Calculated properties

Crystal & Symmetry & Case & Functional & Remark & Result & expt. \\
\hline
Zn2CdWO6 & Imm2 & - & r²SCAN & - & calculated minimum direct band gap 1.790 eV & - \\
ordered HfW$_{0.5}$Mo$_{1.5}$N$_{3}$ & P3m1 & pressurized to 2 GPa & r²SCAN & - & a-axis length 2.906 Å; length of lattice vector c 17.25 Å; ρ$_{calc}$ 12.01 g/cm3; avg. NN distance r$_{NN}$ 2.197 Å; smallest first-neighbour distance of nitrogen 2.172 Å; maximum distance from N to its first-shell neighbors 2.261 Å & - \\
YPtSb & F-43m & - & revTPSS & - & calculated energy gap 0.47 eV & band gap = 0.16 eV (high-temperature resistivity) \\
BaK$_{2}$S$_{2}$ & P$\bar{3}$m1 & - & PBE+D3(BJ) & - & effective mass of electrons 0.32 m_0 & - \\
HfS$_{2}$ & I$\bar{4}$2d & - & PBE+D3(BJ) & - & VRH shear modulus G 8.82 GPa; modulus of elasticity (Hill average) 22.62 GPa; energy difference ΔE with respect to the octahedral 1T phase 394.9 meV atom⁻¹; ν (Hill average) 0.283; longitudinal wave velocity of the polycrystalline aggregate 2.426 km s⁻¹ & - \\
ordered Hf$_{0.25}$Ti$_{0.75}$C & C2/m & - & GFN1-xTB (tight binding) & - & lowest optical phonon frequency at Γ (imaginary shown as negative) 153.4 cm^-1 & - \\
SrCaNiF$_{6}$ & Aea2 & - & PBE+U & - & a-axis length 5.577 Å; lattice parameter b 5.583 Å; length of lattice vector c 16.52 Å & - \\
ordered ZnS$_{0.4}$Te$_{0.6}$ & R3m & - & PBE+D4 & - & calculated energy gap 0.36 eV & - \\
ordered Hg$_{0.25}$Cd$_{0.75}$S$_{0.75}$Se$_{0.25}$ & P3m1 & - & PBE & - & bulk modulus K 50 GPa & - \\
ScCu2InO4 & C2/m & +1% biaxial strain in the (010) plane & PBE0 & - & calculated minimum direct band gap 3.396 eV & - \\
Ag$_{2}$In & P6$_{3}$/mmc & - & r²SCAN & - & cell volume per atom 19.1 Å³ per atom & - \\
ordered In$_{0.2}$Ga$_{0.8}$Sb & I$\bar{4}$ & - & PBEsol & - & formation energy from the elements -0.11 eV atom⁻¹ & - \\
β-Si$_{3}$N$_{4}$ & - & pressurized to 10 GPa & PBEsol & without LO-TO splitting & highest optical phonon frequency at Γ 1087 cm^-1 & Si3N4 (beta, P63/m) at ambient pressure: highest zone-centre phonon = 1045 cm⁻¹ (ceramic, 300 K, micro-Raman) \\
ordered Ge$_{0.5}$Si$_{0.5}$O$_{2}$ & P321 & (0001) in-plane biaxial strain of +2% & r²SCAN & - & strain energy 2.168 meV atom⁻¹; mean in-plane normal stress in the tension-positive convention 1.265 GPa & - \\
Sc$_{4}$YAl$_{2}$N$_{7}$ & R3m & pressurized to 12 GPa & PBE & - & relative volume change -5.246 % & - \\
Ag$_{3}$Cu$_{3}$Sn$_{2}$ & Pm & - & r²SCAN & doubtful: it includes the strain energy of another functional's geometry & formation energy from the elements 0.10 eV atom⁻¹ & - \\